First-principles data

- hexagonal TaCr$_5$N$_6$ [P$\bar{6}$m2], under biaxial strain of -1.5% in the (0001) plane: GGA-PBEsol computed E$_g$ 0.00 eV
- GeAs$_2$STe$_3$, two-dimensional crystal: PW91 computed E$_g$ 0.18 eV
- zinc-blende BP [F-43m], -0.5% uniaxial strain along [111]: GGA-PBEsol computed E$_g$ 1.08 eV; vs observed: unstrained BP (F-43m): band gap = 2.2 eV (powder, optical spectroscopy)
- hexagonal Ga$_2$AlP$_3$ [P6$_3$mc]: r²SCAN computed E$_g$ 1.78 eV
- orthorhombic Nb$_3$AsP$_2$ [Fdd2]: HSE computed E$_g$ 0.00 eV
- orthorhombic Hf$_2$SnGeO$_8$ [Immm]: GGA-PBE computed E$_g$ 1.89 eV
- rhombohedral NiO [R$\bar{3}$m], under biaxial strain of +1.5% in the (0001) plane: AM05+U computed E$_g$ 2.91 eV; vs observed: unstrained NiO (R-3m): band gap = 3.86 eV (powder, diffuse reflectance)
- cubic Cu$_3$TaS$_4$ [P$\bar{4}$3m], at the lattice parameters of Cu$_3$TaSe$_4$: PBE0 computed E$_g$ 3.75 eV; vs observed: unstrained Cu3TaS4 (sulvanite, P-43m): band gap = 2.75 eV
- monoclinic ScAlO$_3$ [Cm], -2.4% [100] uniaxial strain: DFT-LDA computed E$_g$ 3.04 eV
- Rb2MoO4 [C2/m], +1% uniaxial strain along [100]: GGA-PBE computed E$_g$ 4.35 eV
- monoclinic Sc$_4$AlInN$_6$ [Pm]: HSE06+D3(BJ)-ATM computed E$_g$ 2.00 eV
- cubic SrCaSn$_2$O$_6$ [Fm$\bar{3}$m], pressure: 2.5 GPa: HSE06@PBE computed E$_g$ 3.52 eV
- orthorhombic MnFe$_2$ [Fmmm], under biaxial strain of -0.8% in the (010) plane: GGA-PBE computed E$_g$ 0.00 eV
- FeSe, two-dimensional crystal, +3% in-plane biaxial strain: GGA-PBEsol (remark: doubtful) computed E$_g$ 0.00 eV
- cubic NbCo [Pm$\bar{3}$m], +1% [111] uniaxial strain: AM05 computed E$_g$ 0.00 eV
- cubic Cs$_2$SnI$_6$ [Fm$\bar{3}$m], -2.25% [111] uniaxial strain: HSE06@PBE computed E$_g$ 0.92 eV
- orthorhombic CsLaZr$_2$O$_6$ [Amm2], -3% [010] uniaxial strain, lateral dimensions fixed: BLYP computed E$_g$ 3.16 eV
- monoclinic SnCO$_4$ [C2]: HSE06@PBE computed E$_g$ 3.92 eV
- trigonal SnGeSi [P3m1], -2.4% [0001] uniaxial strain: optB88-vdW computed E$_g$ 0.00 eV
- monoclinic LaSc$_4$InN$_6$ [C2/m]: GW (G0W0 from PBE) computed E$_g$ 1.72 eV
- rhombohedral GeSb$_2$S$_2$Te$_2$ [R3m], at the lattice parameters of SnSb$_2$S$_2$Te$_2$: HSE (remark: doubtful: the step to a band edge, which was taken from another method's bands, may not hold here) computed E$_g$ 0.21 eV
- CuAlTe$_2$, two-dimensional crystal, in-plane uniaxial ε = +6%, ⊥ shortest lattice translation, other dimensions kept constant: optB88-vdW computed E$_g$ 0.38 eV
- FeTaO4 [P21/c], -1.2% uniaxial strain along [100]: GGA-PBE computed E$_g$ 0.57 eV
- tetragonal Ga$_3$PAs$_2$ [I$\bar{4}$m2]: HSE computed E$_g$ 1.49 eV
- Bi2As4Se6Te3, sheet: PBE0@PBE computed E$_g$ 1.73 eV
- monoclinic SeS$_2$ [C2], under biaxial strain of +2% in the (010) plane: r2SCAN+rVV10 computed E$_g$ 1.55 eV
- orthorhombic Ag$_3$In$_3$Bi$_2$ [Pmm2], pressure: 4 GPa: GGA-PBE computed E$_g$ 0.00 eV
- CdZn4S5 [R3m]: GGA-PBE computed E$_g$ 1.51 eV; vs observed: CdZn4S5 (alloy, F-43m): band gap = 3.25 eV (film, 190 nm, optical absorption)
- monoclinic Fe$_2$CoNi [P2/m], -1% [010] uniaxial strain: GGA-PBEsol computed E$_g$ 0.00 eV
- rhombohedral PtPdMn$_4$ [R$\bar{3}$m]: RPBE (remark: not the ground state) computed E$_g$ 0.00 eV
- monoclinic SnGeO$_3$ [C2/m], under biaxial strain of +0.75% in the (001) plane: rev-vdW-DF2 computed E$_g$ 0.81 eV
- cubic KGeI$_3$ [Pm$\bar{3}$m]: GGA-PBEsol computed E$_g$ 0.21 eV